When Sc3Ga2Al2N7 [R-3m] is calculated with PBEsol (remark: doubtful), the mean electronic relative permittivity is 9.264 and the long-wavelength refractive index (mean over directions) is 3.044.
We ran PBEsol on zinc-blende ScN [F-43m] and found that its mean electronic relative permittivity is 6.736, its long-wavelength refractive index (mean over directions) is 2.595 and its birefringence (extraordinary less ordinary index) is 0.000. In the lab, ScN (Fm-3m) shows an electronic permittivity of 8.3 (film, spectroscopic ellipsometry) and a refractive index of 2.46.
We ran r2SCAN+D4 on Rb2K3NaO2Te [Pmm2] (remark: doubtful) and found that its mean electronic relative permittivity is 3.318 and its long-wavelength refractive index (mean over directions) is 1.822.
We ran HLE16 on MgCdSi2Sb2P2 [C2] (remark: doubtful) and found that its mean electronic relative permittivity is 9.617 and its long-wavelength refractive index (mean over directions) is 3.101.